Benchmark for Bi2(SeO3)2(SeO4) (C2/c)

### Volume
| source | value | notes |
|---|---|---|
| DFT-PBE | 16 Å³/atom | calculated |
| DFT-PBEsol | 14.71 Å³/atom | calculated |
| HSEsol | 14.72 Å³/atom | calculated |
| PET-MAD-S 1.6 (machine-learned potential) | 14.94 Å³/atom | calculated |
| r2SCANh | 14.98 Å³/atom | calculated |
| DFT-HSE06 | 15.61 Å³/atom | calculated |
| MACE-MPA-0 (machine-learned potential) | 16.09 Å³/atom | calculated |
| DFT-r2SCAN | 15.02 Å³/atom | calculated |
| r2SCAN+rVV10 | 14.49 Å³/atom | calculated |
| expt. | 14.59 Å³/atom | 173 K, diffraction |